hafnium germanate (space group #119); DFT (PBEsol); harmonic average of the effective mass of holes over crystal directions: 3.719 m0
Ti4AlC2As (space group #187); DFT (PBEsol); formation energy from the elements: -0.9 eV atom⁻¹
Ga3AlO6 (space group #8); SCAN; calculated electronic band gap: 3.0 eV [measured: Al0.5Ga1.5O3 (alloy, monoclinic beta, C2/m): band gap = 5.15 eV (film, XPS energy loss onset)]
Fe6PtAu (space group #123); DFT-LDA; net magnetic moment μ: 1.9 μB per atom
α-LiFeO2-type lithium indate, at 5 GPa; DFT (PBEsol); ΔV/V_0: -4.785 %
GeSi3 (space group P2/m), +1% uniaxial strain along [100]; GFN1-xTB (tight binding) (remark: without LO-TO splitting); highest-frequency Γ mode without LO–TO splitting: 441 1/cm [measured: Si0.75Ge0.25 (diamond-type random alloy, Fd-3m): highest zone-centre phonon = 502 cm⁻¹ (film, 300 K, Raman scattering)]
low cristobalite (silicon(IV) oxide); DFT (PBEsol); formation energy from the elements: -2.9 eV atom⁻¹ [measured: formation enthalpy = -907.6 kJ/mol (α-cristobalite, 298.15 K)]
TaNb4P5 (space group P-6m2); DFT (r2SCAN); volume per atom: 16 A^3/atom
GeSiN2O (space group #4), under biaxial strain of -0.75% in the (010) plane; MACE-MPA-0 (machine-learned potential); volume per atom: 13 A^3/atom
MnFe2Co3 (space group #65); PET-OMat-S (machine-learned potential); G_Hill: 88.19 GPa; Hill-averaged Young's modulus: 225.4 GPa; Hill-averaged Poisson ratio: 0.278; isotropic aggregate V_P: 5.928 km/s; polycrystalline shear wave velocity: 3.288 km/s; Debye temperature Θ_D from the average sound velocity: 481.0 K
Nb2Si4C3Ge3 (space group P3m1); PET-OMAD-S (machine-learned potential); formation energy from the elements: 0.2 eV atom⁻¹
Co (space group Fm-3m); AM05; net magnetic moment μ: 1.6 μB per atom [measured: saturation moment per atom = 1.7 μB (close-packed cubic)]
Hf2ZrS6 (space group #164); optB88-vdW; harmonic average of the effective mass of holes over crystal directions: 0.711 m0
Sn2GeSi (space group #115); DFT (PBEsol) (remark: doubtful); C44: 37.44 GPa; Hill-averaged Poisson ratio: 0.277; estimated Vickers hardness (empirical correlation): 4.528 GPa; isotropic aggregate V_P: 4.385 km/s; polycrystalline shear wave velocity: 2.434 km/s; Debye temperature Θ_D from the average sound velocity: 266.6 K
Cd2GeSiO6 (space group #146), +1.6% strain applied along the [0001] axis; PET-OMat-S (machine-learned potential); strain-induced change in total energy: 1.624 meV atom⁻¹; uniaxial stress (+ tensile, − compressive): 2.899 GPa
YSc2AlN4 (space group #10); DFT (PBE) (remark: doubtful: the gap is so narrow that the bands may be inverted); m_e*: 0.19 m0
In2Ga2SeTe3 (space group #42), under biaxial strain of +1.2% in the (001) plane; DFT (PBE) (remark: doubtful); cell length c: 11.98 Å; strain along the (001) plane normal: -0.806 %
hcp Y (space group P63/mmc); DFT (PBE); frequency of the lowest Γ-point optical mode (negative values denote imaginary frequencies): 87.82 1/cm
Sc6MgCdC2 (space group #225); DFT (PBE); volume per atom: 19 A^3/atom
thallium gallium ditelluride, two-dimensional (2D) nanosheet; PET-OMAD-S (machine-learned potential) (remark: without LO-TO splitting); highest-frequency Γ mode without LO–TO splitting: 223 1/cm
GaAl3O6 (space group R-3), -1.5% uniaxial strain along [0001]; DFT (PBEsol); mean lateral strain ε_lat: 0.227 %
HfNbSeSTe2, two-dimensional (2D) nanosheet; DFT (PBEsol); cell parameter a: 7.182 Å; unit-cell parameter b: 12.47 Å; mean nearest-neighbour distance: 2.623 Å; height difference Δz between the highest and lowest atoms: 3.841 Å; minimum first-shell distance around Hf: 2.511 Å; largest Hf–ligand distance in the first coordination shell: 2.840 Å
PrNi2Si2 (space group I4/mmm); PET-OMat-S (machine-learned potential) (remark: without LO-TO splitting); highest-frequency Γ mode without LO–TO splitting: 337 1/cm
CdZnO2 (space group #8), ordered Cm structure with 61% unlike-atom pairs; DFT (PBEsol); volume per atom: 14 A^3/atom
Al2InGaO6 (space group P-6m2); DFT (PBEsol); C11: 259.1 GPa; C12: 263.3 GPa; C13: 99.68 GPa; C33: 285.0 GPa; C44: 75.08 GPa
Y2OTe2 (space group #187), uniaxially strained by +2% along [0001], zero transverse strain; DFT (PBE); calculated E_g (direct): 0.712 eV
TiCr3N4 (space group #221); DFT (PBEsol) (remark: not the ground state; without LO-TO splitting); highest-frequency Γ mode without LO–TO splitting: 545 1/cm
TiCoCuAl (space group #99), +0.5% strain applied along the [100] axis; PET-OMAD-S (machine-learned potential); strain-induced change in total energy: 0.101 meV atom⁻¹; uniaxial stress (+ tensile, − compressive): 0.515 GPa
NaBiO2 (space group #166); WC; formation energy from the elements: -1.4 eV atom⁻¹
Nb (space group Im-3m); SCAN; volume per atom: 18 A^3/atom [measured: volume = 17.98 Å³/atom (diffraction)]
Sr2NbInO6 (space group #225), at 4.5 GPa; PET-OMat-S+D3(BJ) (machine-learned potential); volume per atom: 14 A^3/atom [measured: Sr2NbInO6 (P21/c) at ambient pressure: volume = 13.36 Å³/atom (diffraction)]
cubic lanthanum aluminium oxide (space group #221), -2% strain applied along the [001] axis; DFT (PBEsol); crystallographic density D_x: 6.705 g/cc; mean nearest-neighbour distance: 2.025 Å; minimum first-shell distance around La: 2.645 Å; largest La–ligand distance in the first coordination shell: 2.678 Å; mean lateral strain ε_lat: 0.551 % [measured: unstrained LaAlO3 (pseudocubic perovskite, R-3c): density = 6.51 g/cm³ (single crystal, 298 K)]